Calculated properties

Task: estimate the DFT (r2SCAN) result for CsMgI3 (P63/mmc).
Answer: average volume per atom 42.0 Å^3/atom

Q: What does r2SCAN+rVV10 give for magnesium tetraborate (MgB₄O₇) (No. 148)?
A: The average volume per atom is 8.9 Å^3/atom.

Q: What does DFT (r2SCAN) give for cubic barium calcium tungsten oxide?
A: The average volume per atom is 14.8 Å^3/atom.
Experiment gives Ba2CaWO6 (I4/m) a volume of 14.76 Å³/atom (diffraction).

Task: estimate the DFT (r2SCAN) result for Al4 Li2 Mo1 Os1 (No. 123).
Answer: average volume per atom 14.1 Å^3/atom

Q: What does DFT (r2SCAN) give for As1 Nb2 S2 (No. 160)?
A: The average volume per atom is 19.2 Å^3/atom.

Q: What does DFT (PBEsol) give for Cu1 Ga4 Ge2 La1 (No. 123)?
A: The average volume per atom is 18.7 Å^3/atom.

Task: estimate the DFT (r2SCAN) result for LiRh2P2 (P-4m2).
Answer: average volume per atom 17.9 Å^3/atom

Task: estimate the r2SCAN+rVV10 result for tungsten dioxydifluoride (WO₂F₂) (No. 63).
Answer: average volume per atom 12.4 Å^3/atom

Q: What does r2SCAN+rVV10 give for ordered HfGeTe₂.₅Se₀.₅ (No. 156)?
A: The average volume per atom is 29.1 Å^3/atom.

Task: estimate the DFT (r2SCAN) result for Br1 Mo1 S1 (No. 216).
Answer: average volume per atom 21.0 Å^3/atom

Task: estimate the DFT (r2SCAN) result for RbBe2F5 (P31m).
Answer: average volume per atom 13.5 Å^3/atom
Experiment gives RbBe2F5 (P1) a volume of 14.31 Å³/atom (diffraction).

Task: estimate the r2SCAN+rVV10 result for potassium tin trichloride (KSnCl₃) (No. 62).
Answer: average volume per atom 27.5 Å^3/atom